Simulation summary

TiAuIn (F$\bar{4}$3m, No. 216) by PET-OMAD-S (machine-learned potential) → G$_H$ 52.08 GPa, isotropic Young's modulus in the Voigt–Reuss–Hill (VRH) scheme 136.6 GPa, single-crystal elastic constant C11 170.9 GPa, single-crystal elastic constant C12 95.39 GPa, single-crystal elastic constant C44 64.60 GPa, polycrystalline Poisson's ratio ν (Hill average) 0.311
MgIrZn$_2$ (I$\bar{4}$m2, No. 119) by DFT (PBEsol) → theoretical E$_{gap}$ 0.00 eV
Ag2HgGeTe4 (I-42m) by DFT (r2SCAN) → formation energy -0.12 eV/atom
AgCu$_2$I$_4$ (P$\bar{4}$2m, No. 111), +1.2% biaxial strain in the (001) plane by hybrid DFT (HSE06) → E$_{strain}$ 0.294 meV/atom, average in-plane stress (tensile positive) 0.215 GPa
Sr$_2$CaMoO$_6$ (C2/m, No. 12) by HISS → bulk modulus K 131 GPa
vanadium aluminum carbide (V$_2$AlC) (R3m, No. 160) by DFT (PBEsol) → volume per atom 11.7 Å³ per atom
InSnSb (P3m1), +1.5% uniaxial strain along [0001] by LAK → volume per atom 34.2 Å³ per atom
α-tin monoxide, -1% uniaxial strain along [110] by r2SCAN+D3(BJ) → unit-cell parameter a 3.776 Å, lattice constant c 4.800 Å, ρ$_{calc}$ 6.537 g cm⁻³, ⟨d$_{NN}$⟩ 2.212 Å, minimum first-shell distance around O 2.212 Å, first-shell O bond distance (max.) 2.212 Å; vs experimental value: unstrained SnO (P4/nmm): a = 3.849, c = 4.894 Å (296 K, diffraction); unstrained SnO (tetragonal, P4/nmm): density = 6.446 g/cm³